Calculated properties

Q: What does vdW-DF-cx give for Mg2Pb in Fm-3m (remark: doubtful)?
A: The electronic DOS in a window of about ±0.2 eV centered on the Fermi energy is 0.063 states/eV per atom.

Q: What does GW (G0W0 from PBE) give for CaMgTe2 in P3m1 (+3.6% biaxial strain in the (0001) plane)?
A: The computed band gap E_g is 3.04 eV.

Task: estimate the PBEsol result for VMoN2 in P63/mmc.
Answer: electronic DOS in a window of about ±0.2 eV centered on the Fermi energy 0.302 states/eV per atom

Task: estimate the PBE result for rock-salt TaC in Fm-3m.
Answer: volume per atom 11.2 Å³ per atom
When it is measured, the volume is 11.04 Å³/atom (diffraction).

Task: estimate the LDA result for CeB6 in Pm-3m (-0.5% uniaxial strain along [111]).
Answer: largest on-site spin moment 0.572 μB
When unstrained CeB6 (CaB6 type, Pm-3m) is measured, the ordered moment is 0.7 μB (for Ce, 1.3 K).

Task: estimate the PBE result for CoAg3 in P-6m2 (+2% biaxial strain in the (0001) plane, other dimensions held).
Answer: nearest-neighbor distance averaged over all atoms 2.792 angstrom, shortest bond length from Ag to its first coordination sphere 2.762 angstrom and first-shell Ag bond distance (max.) 2.994 angstrom

Task: estimate the r2SCAN result for W4Mo3N7 in P-6m2 (+1.2% biaxial strain in the (11-20) plane).
Answer: electronic DOS in a window of about ±0.4 eV centered on the Fermi energy 0.552 states/eV per atom, strain energy per atom 6.833 meV/atom and ⟨σ_∥⟩ (tension positive) 8.843 GPa

Task: estimate the PET-OMAD-S (machine-learned potential) result for ordered W0.5Mo0.5N in P3m1 (-1.5% biaxial strain in the (10-10) plane, other dimensions held).
Answer: strain energy per atom 12.24 meV/atom and ⟨σ_∥⟩ (tension positive) -13.64 GPa

Task: estimate the PBE result for Sn9C in Cm.
Answer: electronic DOS in a window of about ±0.2 eV centered on the Fermi energy 0.161 states/eV per atom

Task: estimate the PBE result for BaFe2As2 in I4/mmm (at 20 GPa).
Answer: electronic DOS in a window of about ±0.2 eV centered on the Fermi energy 0.469 states/eV per atom

Q: What does PBEsol give for Pt2Ge in P63/mmc?
A: The density is 16.75 g/cm³, the nearest-neighbor distance averaged over all atoms is 2.573 angstrom, the cell parameter a is 4.212 angstrom, the length of lattice vector c is 5.972 angstrom and the first-shell ⟨d⟩ at the Pt site is 2.824 angstrom.

Task: estimate the rSCAN result for DyBi2O4F in P4/mmm.
Answer: largest on-site spin moment 4.845 μB

Task: estimate the SCAN result for In5AlP6 in P-4m2.
Answer: volume per atom 24.6 Å³ per atom

Q: What does PET-OMat-S (machine-learned potential) give for CeRhCd2In3 in P-4m2 (+1% biaxial strain in the (100) plane)?
A: The volume per atom is 24.2 Å³ per atom.

Task: estimate the PET-OMat-S (machine-learned potential) result for ordered Ta0.2Nb0.8N in P-6m2 (remark: without LO-TO splitting).
Answer: ω_max(Γ) 650 cm⁻¹

Task: estimate the GFN1-xTB (tight binding) result for SnSi5 in P3m1.
Answer: volume per atom 23.4 Å³ per atom

Task: estimate the PBEsol result for ZrNbP in Pnma (-2.4% biaxial strain in the (001) plane).
Answer: cell parameter a 6.665 angstrom, lattice parameter b 3.455 angstrom, length of lattice vector c 8.368 angstrom, density 7.413 g/cm³, nearest-neighbor distance averaged over all atoms 2.552 angstrom and shortest bond length from Nb to its first coordination sphere 2.511 angstrom
When ZrNbP (Pnma) is measured, a = 6.886, b = 3.571, c = 8.337 Å (diffraction, on the paper's own axes).

Task: estimate the PBEsol result for Sr2TeSeO6 in Pm.
Answer: first-shell ⟨d⟩ at the Sr site 2.702 angstrom

Task: estimate the r2SCAN result for CdZn3Se2Te2 in Pm (+2.4% biaxial strain in the (001) plane).
Answer: volume per atom 27.8 Å³ per atom

Q: What does PBE give for TiTaNi4 in F-43m?
A: The net magnetization is 0.13 Bohr magnetons per atom.

Task: estimate the r2SCAN result for NiAs-type MoN (+1% biaxial strain in the (0001) plane, other dimensions held).
Answer: electronic DOS in a window of about ±0.2 eV centered on the Fermi energy 0.447 states/eV per atom and Fermi velocity averaged over the Fermi surface 7.196 10⁵ m/s

Task: estimate the PET-OMAD-S+D3(BJ) (machine-learned potential) result for ordered Sb2Se1.5Te1.5 in Pm (-3% uniaxial strain along [100]).
Answer: strain energy per atom 3.076 meV/atom and uniaxial stress (tension positive) -1.201 GPa

Q: What does PBEsol give for Pd3Nb2Te8 in Pbam?
A: The ΔH_f is -0.38 eV atom⁻¹.

Q: What does LDA give for ordered Ta0.5Nb0.5C in P-6 (-2.4% biaxial strain in the (0001) plane) (remark: doubtful: the cell may not be fully relaxed)?
A: The electronic DOS in a window of about ±0.4 eV centered on the Fermi energy is 0.492 states/eV per atom.

Task: estimate the PBEsol result for Sr2Cu3O4I2 in I4/mmm (remark: doubtful).
Answer: net magnetization 0.00 Bohr magnetons per atom

Q: What does PBEsol give for Hf2TaNbC4 in Imma (Imma order with 62% unlike pairs)?
A: The density is 12.22 g/cm³, the nearest-neighbor distance averaged over all atoms is 2.248 angstrom, the cell parameter a is 6.383 angstrom, the lattice parameter b is 9.047 angstrom and the length of lattice vector c is 6.389 angstrom.

Q: What does PET-OMAD-S (machine-learned potential) give for ordered Sn0.2Si0.3Ge0.5 in R3m (-1.5% uniaxial strain along [0001])?
A: The volume per atom is 23.8 Å³ per atom.

Task: estimate the r2SCAN result for Ti2Ni in Fd-3m.
Answer: volume per atom 14.8 Å³ per atom
As measured, it has a volume of 14.94 Å³/atom (diffraction).

Q: What does r2SCAN give for double perovskite Ba2ZnOsO6 (at 3 GPa)?
A: The volume per atom is 13.0 Å³ per atom.

Q: What does SevenNet-0 (machine-learned potential) give for hcp Ir in P63/mmc (-2% biaxial strain in the (0001) plane)?
A: The strain energy per atom is 13.99 meV/atom and the ⟨σ_∥⟩ (tension positive) is -8.266 GPa.

Q: What does PET-MAD-S 1.6 (machine-learned potential) give for TlGaPAs in Pmm2?
A: The G_Hill is 31.04 GPa, the Young's modulus (Voigt–Reuss–Hill average) is 79.54 GPa, the Poisson's ratio ν_H in the Hill approximation is 0.281, the polycrystalline P-wave velocity is 4.032 km s⁻¹, the transverse wave speed c_T in a polycrystalline solid is 2.224 km s⁻¹ and the elastic Debye temperature θ_D is 251.9 K.

Task: estimate the PBE result for BaPbSn2O6 in Pmm2 (-1% biaxial strain in the (100) plane).
Answer: average electron effective mass 0.22 m₀